First-principles data

trigonal Ga8 Mg7 S8 Se12 Si1 (space group P3m1) by HSE06+D3 => calculated band gap 0.43 eV
tetragonal strontium aluminum silicide SrAl₄₇Si₁₆ (space group I4/mmm) by DFT (r2SCAN) => calculated band gap 0.00 eV
Zn15InGe15BiSb32 (space group P1) by HSEsol => calculated band gap 0.00 eV
monoclinic nickel vanadium oxide NiVO₄ (space group C2/c) by r2SCAN+U => calculated band gap 0.51 eV
tetragonal As1 Cu3 S4 (space group I-42m) by HSE06+D3 => calculated band gap 1.21 eV [experiment: band gap 1.2 eV]
rhombohedral Mg1 O4 S1 (space group R-3c) by DD-RSH-CAM => calculated band gap 10.67 eV
monoclinic Ag1 Na3 S2 Se6 Y4 (space group P2/m) by DFT (r2SCAN) => calculated band gap 1.98 eV
monoclinic barium iridium oxide Ba₂IrO₄ (space group C2) by DFT (r2SCAN) => calculated band gap 0.22 eV [experiment: Ba2IrO4 (I4/mmm): band gap 0.11 eV (film, 295 K, optical absorption edge)]
rhombohedral B1 Cs3 O3 (space group R-3c) by hybrid DFT (HSE06) => calculated band gap 2.81 eV
Mg2TlSn2As5 (space group C2221) by hybrid DFT (HSE06) => calculated band gap 0.89 eV
trigonal C2 Mg1 N2 Ti3 (space group P-3m1) by DFT (r2SCAN) => calculated band gap 0.00 eV
orthorhombic thallium copper vanadium telluride Tl₂CuVTe₄ (space group Fddd) by DD-r2SCANH with spin-orbit coupling => calculated band gap 1.01 eV
Ba2ZnTeO6 (space group Fm-3m) by hybrid DFT (HSE06) => calculated band gap 2.76 eV [experiment: Ba2ZnTeO6 (12-layer polytype, R-3m): band gap 3.52 eV (powder, UV-visible absorption)]
GeF2 (space group Pnma), start: r²SCAN by GW (G₀W₀@r2SCAN) => calculated band gap 6.97 eV
monoclinic Ge2 O7 Sc2 (space group C2/c) by hybrid DFT (HSE06) => calculated band gap 6.31 eV
tetragonal Bi17 Ca1 Ir1 Mg18 Na17 (space group P4mm) by hybrid DFT (HSE06) => calculated band gap 0.00 eV
CuMgWMoO8 (space group P-1) by hybrid DFT (HSE06) => calculated band gap 3.24 eV
tetragonal magnesium aluminum tin arsenide Mg₈Al₁₁Sn₈As₂₇ (space group I-4) by hybrid DFT (HSE06) => calculated band gap 0.76 eV
tetragonal magnesium beryllium fluoride MgBe₂F₆ (space group P4₃2₁2) by hybrid DFT (HSE06) => calculated band gap 9.43 eV
Pd17Se15 (space group Pm-3m) by hybrid DFT (HSE06) => calculated band gap 0.00 eV [experiment: band gap 0 eV (a metal, no gap)]
monoclinic Al2 As7 Ga4 In2 Sb1 (space group Pm) by r2SCAN+rVV10 => calculated band gap 0.85 eV
cubic Cl1 F3 Ge1 Sn1 (space group P2₁3) by r2SCAN+rVV10 => calculated band gap 4.13 eV
triclinic Al₅V₅O₂₀·H₂O (space group P1) by DD-RSH-CAM => calculated band gap 8.18 eV
trigonal B6 Be4 O13 (space group P3) by hybrid DFT (HSE06) => calculated band gap 7.82 eV